First-principles data

Formula & Space group & Method & Remark & Heat of formation [eV/atom] & experiment \\
\hline
GaNi$_{2}$Ti & P4/mmm, No. 123 & r²SCAN & - & -0.42 & GaNi2Ti (Fm-3m): formation enthalpy = -170 kJ/mol (298 K, direct reaction calorimetry) \\
Mg2CdZnS4 & R3m & HSE & - & -1.11 & - \\
NiIrMo$_{2}$ & Pmmm, No. 47 & DFT-LDA & doubtful: it includes the strain energy of another functional's geometry & -0.15 & - \\
TiOs2Pb & Fm-3m & r²SCAN & - & 0.13 & - \\
CsIF$_{6}$ & R-3m, No. 166 & DFT-LDA & - & -2.19 & - \\
Mg-Ir-Mn-Cu compound Mg$_{8}$Ir$_{2}$MnCu & #89 & HSE & not the ground state & -0.23 & - \\
ScNaSSe & P3m1, No. 156 & WC & - & -1.70 & - \\
LiLaSrSSe$_{2}$ & Cmcm, No. 63 & r2SCAN+D3(BJ)-ATM & - & -2.17 & - \\